DFT results

With r2SCAN+rVV10, we obtain for a (11-20)-oriented GaAl2Sb3 surface (#156) (slab thickness = 10.9 Å) an EA of 4.3 eV.

With GGA-PBEsol, we obtain for a nanosheet of Pb2Sn2Se3S (remark: doubtful) an EA of 3.0 eV.

Calculations on a (11-20)-oriented TaWCO surface (#156) (slab thickness = 6.1 Å) with GGA-PBE yield an EA of 4.0 eV.

With GGA-PBEsol, we obtain for the (11-20) surface of wurtzite ZnSe (P63mc) (8.1 Å film) an EA of 3.9 eV. In the lab, ZnSe (cubic, F-43m) shows an electron affinity of 4.09 eV.

Calculations on a nanosheet of ordered In0.5Ga0.5S (#160) (1-layer) with LDA (remark: doubtful) yield an EA of 4.2 eV.

Calculations on a nanosheet of SnSSe (#186) (1-layer) with r2SCAN+rVV10 (remark: doubtful) yield an EA of 5.4 eV.

With GGA-PBEsol, we obtain for the (11-20) surface of MgZn3O4 (P3m1) (8.1 Å film) an EA of 4.2 eV.

With GGA-PBEsol, we obtain for a (0 0 1)-oriented rocksalt BaSe surface (#225) (slab thickness = 6.6 Å) an EA of 2.2 eV. Measurements on BaSe (cubic, Fm-3m) find an electron affinity of 0.95 eV (298 K).

Calculations on a nanosheet of Zn2PI (#160) (thickness of 2 layers) with rev-vdW-DF2 (remark: doubtful) yield an EA of 3.2 eV.

Calculations on a (11-20)-oriented B2NP surface (#156) (slab thickness = 7.2 Å) with GGA-PBEsol yield an EA of 4.0 eV.

With PW91, we obtain for the (0001) surface of hexagonal LaCl3 (P63/m) (6.6 Å film) an EA of 3.4 eV.

With LDA, we obtain for a nanosheet of ordered In0.5Ga0.5Se (#160) (1-layer) (remark: doubtful) an EA of 4.6 eV.

Calculations on a sheet of SnPtS4 (C2/m) (1 layer) with HSE06@PBE yield an EA of 4.6 eV.

Calculations on a (1 1 0)-oriented CsCl-type KCl surface (slab thickness = 10.8 Å) with PBE+D4 yield an EA of 1.4 eV. Measurements on KCl (Fm-3m) find an electron affinity of 0.4 eV.

With GGA-PBE, we obtain for a (1 1 1)-oriented Si-I surface (18.9 Å slab, dangling bonds saturated with H) an EA of 3.9 eV.

With WC, we obtain for the (10-10) surface of hexagonal Na3Sb (P63/mmc) (4.6 Å film) an EA of 2.4 eV. In the lab, Na3Sb (P63/mmc) shows an electron affinity of 2.1 eV.

Calculations on a (0 1 0)-oriented Ga2Al3P4As surface (#8) (slab thickness = 3.9 Å) with GGA-PBEsol yield an EA of 3.8 eV.

With LDA, we obtain for a (11-20)-oriented CuPt-ordered In0.5Ga0.5Sb surface (slab thickness = 8.9 Å) an EA of 4.1 eV.

Calculations on a nanosheet of ordered CrCl1.5Br1.5 (#146) (thickness of 2 layers) with LDA (remark: doubtful) yield an EA of 4.9 eV.

With GGA-PBEsol, we obtain for a (0001)-oriented α-quartz SiO2 surface (#154) (slab thickness = 9.1 Å) an EA of 4.7 eV. In experiments on SiO2 (amorphous), the electron affinity is 0.9 eV (298 K).

With GGA-PBE, we obtain for a nanosheet of ordered W0.5Mo0.5Se2 (#59) (1-layer) an EA of 3.7 eV.

Calculations on a (1 1 0)-oriented zincblende SnC surface (#216) (9.0 Å slab, dangling bonds saturated with H) with GGA-PBE yield an EA of 2.8 eV.

With GGA-PBE, we obtain for a (11-20)-oriented AgBiAsI surface (#160) (slab thickness = 12.5 Å) (remark: doubtful: the cells may differ in a second way, such as a distortion that only some of them made, so their differences needn't come from the stated change) an EA of 4.1 eV.

With rev-vdW-DF2, we obtain for a sheet of Sb2S3 (P-3m1) (1 layer) an EA of 5.3 eV.

With GGA-PBE, we obtain for the (001) surface of rock-salt SnSe (Fm-3m) (6.0 Å film) an EA of 3.3 eV. In experiments on SnSe (orthorhombic (GeS-type, Pnma)), the electron affinity is 4.03 eV ((100) face, photoemission plus optical absorption).

Calculations on a (1 1 0)-oriented rocksalt NaBr surface (slab thickness = 4.3 Å) with HSE yield an EA of 2.1 eV. As measured, NaBr (Fm-3m) has an electron affinity of 0.4 eV (experimental parameter quoted from the review by Poole et al.).

With GGA-PBE, we obtain for a (110) surface slab of HgTe (t ≈ 7 Å, outermost Te atoms replaced with Se) an EA of 4.8 eV.

Calculations on a (1 0 0)-oriented MgSb2O6 surface (#136) (slab thickness = 7.1 Å) with MS2 yield an EA of 6.2 eV.

Calculations on the (111) surface of CaF2 (Fm-3m) (9.4 Å film) with GGA-PBEsol yield an EA of 1.3 eV.

Calculations on a (0 1 0)-oriented HfO2 surface (#18) (slab thickness = 7.7 Å) with HSE06@PBE yield an EA of 1.5 eV. As measured, HfO2 (phase not stated) has an electron affinity of 2.5 eV.

With GGA-PBE, we obtain for a (0 0 1)-oriented ZnBi surface (#61) (slab thickness = 4.2 Å) an EA of 3.4 eV.

Calculations on a (1 1 0)-oriented rocksalt PbTe surface (#225) (slab thickness = 9.1 Å) with GGA-PBEsol yield an EA of 3.9 eV. Experiment gives PbTe (Fm-3m) an electron affinity of 4.6 eV.